DFT results

According to r²SCAN, In2AlGaSe4 in I-42m, No. 121 has a lattice constant a of 8.243 Å, a lattice constant c of 6.063 Å, a density of 5.177 g/cm³ and a mean distance to the nearest neighbour of 2.556 Å.
According to r²SCAN, double perovskite strontium aluminum niobate has a lattice constant a of 7.789 Å, a density of 5.497 g/cm³, a mean distance to the nearest neighbour of 2.087 Å, a shortest distance from O to its first shell of neighbours of 1.912 Å and a longest distance from O to its first shell of neighbours of 1.983 Å. As measured, Sr2AlNbO6 (Fm-3m) has a = 7.779 Å (295 K, X-ray powder diffraction).
At the r²SCAN level, γ''-NbNi3 in I4/mmm, No. 139 (under uniaxial strain of +0.5% in the [110] direction) shows a lattice constant a of 3.614 Å, a lattice constant c of 7.399 Å, a density of 9.246 g/cm³, a mean distance to the nearest neighbour of 2.548 Å, a shortest distance from Ni to its first shell of neighbours of 2.548 Å and a longest distance from Ni to its first shell of neighbours of 2.586 Å. Experiment gives unstrained NbNi3 (I4/mmm) a = 3.62, c = 7.41 Å (diffraction).
At the HSE06 level, K2CuIrH6 in P-3m1 (-0.5% biaxial strain in the (0001) plane) shows a lattice constant a of 5.705 Å, a lattice constant c of 4.993 Å, a density of 4.012 g/cm³, a mean distance to the nearest neighbour of 1.953 Å, a shortest distance from Ir to its first shell of neighbours of 1.681 Å and a longest distance from Ir to its first shell of neighbours of 1.681 Å.
At the HSE06 level, Cs2YbCl4 in I4/mmm, No. 139 (under 4.5 GPa pressure) (remark: doubtful) shows a lattice constant a of 5.174 Å, a mean distance to the nearest neighbour of 2.786 Å, a shortest distance from Cl to its first shell of neighbours of 2.587 Å and a longest distance from Cl to its first shell of neighbours of 2.687 Å.
According to r²SCAN, W2GaC in P63/mmc, No. 194 (under 6 GPa pressure) has a lattice constant a of 3.018 Å, a density of 14.47 g/cm³, a mean distance to the nearest neighbour of 2.261 Å, a shortest distance from C to its first shell of neighbours of 2.110 Å, a longest distance from C to its first shell of neighbours of 2.110 Å and a change in volume of -2.630 %.
At the r²SCAN level, magnesium boron nitride in P63/m, No. 176 (under 9 GPa pressure) shows a lattice constant a of 5.936 Å, a lattice constant c of 4.357 Å, a density of 3.141 g/cm³, a mean distance to the nearest neighbour of 1.720 Å, a shortest distance from N to its first shell of neighbours of 1.489 Å and a longest distance from N to its first shell of neighbours of 1.489 Å. Experimentally, Mg3BN3 (tetragonal, high-pressure phase) has a density of 2.8 g/cm³ (calculated from lattice parameters).
According to r²SCAN, Sn5S2Se2Te in R3m, No. 160 (-1.2% (10-10) biaxial strain) (remark: doubtful: the cell's symmetry or starting geometry may have kept it from a lower structure) has a lattice constant a of 4.223 Å, a density of 5.780 g/cm³, a mean distance to the nearest neighbour of 2.969 Å, a shortest distance from Sn to its first shell of neighbours of 2.921 Å, a longest distance from Sn to its first shell of neighbours of 3.153 Å and a strain normal to the (10-10) plane of 0.176 %.
According to r²SCAN, Ga5P3Se3 in Pmm2 has a lattice constant a of 3.859 Å, a lattice constant b of 11.58 Å, a lattice constant c of 5.510 Å, a density of 4.575 g/cm³ and a mean distance to the nearest neighbour of 2.368 Å.
According to PBEsol, LuNi2Ge2 in Fmmm, No. 69 has a lattice constant a of 5.616 Å, a lattice constant b of 5.600 Å, a lattice constant c of 9.662 Å, a density of 9.566 g/cm³, a mean distance to the nearest neighbour of 2.462 Å and a mean distance from Ni to its 4 nearest neighbours of 2.314 Å.
According to r²SCAN, HfVGe in P4/nmm has a lattice constant a of 3.683 Å, a lattice constant c of 7.254 Å, a density of 10.20 g/cm³, a mean distance to the nearest neighbour of 2.629 Å and a mean distance from Hf to its 5 nearest neighbours of 2.749 Å.
At the PBEsol level, CaAs2 in P21/m shows a lattice constant a of 4.344 Å, a lattice constant b of 3.773 Å, a lattice constant c of 8.178 Å, a density of 4.782 g/cm³, a mean distance to the nearest neighbour of 2.687 Å and a β of the conventional cell of 100.2 °.
According to r²SCAN, Ca2Ni3P4 in P-4m2 has a lattice constant a of 3.881 Å, a lattice constant c of 9.145 Å, a density of 4.582 g/cm³ and a mean distance to the nearest neighbour of 2.401 Å.
According to r²SCAN, Nb3In in Pm-3n has a lattice constant a of 5.309 Å, a density of 8.733 g/cm³, a mean distance to the nearest neighbour of 2.733 Å and a mean distance from In to its 12 nearest neighbours of 2.968 Å. Experiment gives it a = 5.3 Å (powder).
At the r²SCAN level, Ba3Lu4O9 in R32, No. 155 shows a lattice constant a of 5.999 Å, a lattice constant c of 24.89 Å, a density of 8.063 g/cm³ and a mean distance to the nearest neighbour of 2.269 Å.
At the HSE06 level, Cd3In3P3Se2S in Cm, No. 8 (under 1 GPa pressure) shows a lattice constant a of 7.252 Å, a lattice constant b of 12.56 Å, a lattice constant c of 7.322 Å, a density of 5.087 g/cm³, a mean distance to the nearest neighbour of 2.551 Å and a shortest distance from Cd to its first shell of neighbours of 2.532 Å.
According to r²SCAN, Ga4Al2N3P3 in P3m1 has a lattice constant a of 3.489 Å, a lattice constant c of 17.30 Å, a density of 4.259 g/cm³ and a mean distance to the nearest neighbour of 2.063 Å.
According to r²SCAN+D3(BJ), Se in C2/m (at 1 GPa) has a lattice constant a of 11.16 Å, a lattice constant b of 7.811 Å, a lattice constant c of 5.504 Å, a density of 4.813 g/cm³, a mean distance to the nearest neighbour of 2.157 Å and a shortest distance from Se to its first shell of neighbours of 2.155 Å. As measured, Se (metallic, P3121) at ambient pressure has a density of 4.79 g/cm³ (298 K).
According to HSE06, Fr2MoAgI6 in Fm-3m, No. 225 has a lattice constant a of 11.80 Å, a density of 5.703 g/cm³ and a mean distance to the nearest neighbour of 3.120 Å.
According to r²SCAN, 4H-SiC in P63mc (at 5 GPa) has a lattice constant a of 3.055 Å, a lattice constant c of 10.00 Å, a density of 3.293 g/cm³, a mean distance to the nearest neighbour of 1.871 Å, a shortest distance from Si to its first shell of neighbours of 1.870 Å and a longest distance from Si to its first shell of neighbours of 1.881 Å. Experimentally, SiC (4H, P63mc) at ambient pressure has a = 3.08 Å (may contain about 1 at% Al, X-ray diffraction) and a density of 3.2 g/cm³.
At the r²SCAN level, germanium dioxide in Pna21, No. 33 (under uniaxial strain of +1% in the [100] direction) shows a lattice constant a of 5.198 Å, a lattice constant b of 7.095 Å, a lattice constant c of 5.049 Å, a density of 3.732 g/cm³ and a mean transverse strain of -0.181 %. In the lab, unstrained GeO2 (tetragonal, P42/mnm) shows a density of 6.239 g/cm³ (298 K).
According to HSE06+D3, Mo2WSe6 in Cm, No. 8 (under 1 GPa pressure) has a lattice constant a of 5.640 Å, a lattice constant b of 9.768 Å, a lattice constant c of 6.681 Å, a density of 7.988 g/cm³, a mean distance to the nearest neighbour of 2.504 Å and a shortest distance from Se to its first shell of neighbours of 2.504 Å.
At the r²SCAN level, Ca3CoC4 in C2/m, No. 12 (-1% (100) biaxial strain) shows a lattice constant a of 15.32 Å, a lattice constant b of 3.552 Å, a lattice constant c of 4.566 Å, a density of 3.118 g/cm³, a mean distance to the nearest neighbour of 1.836 Å and a shortest distance from Co to its first shell of neighbours of 1.799 Å.
According to rVV10, Sn2TaSe4Te2 in C2/m, No. 12 has a lattice constant a of 14.04 Å, a lattice constant b of 3.820 Å, a lattice constant c of 9.635 Å, a density of 6.442 g/cm³, a mean distance to the nearest neighbour of 2.727 Å and a β of the conventional cell of 99.28 °.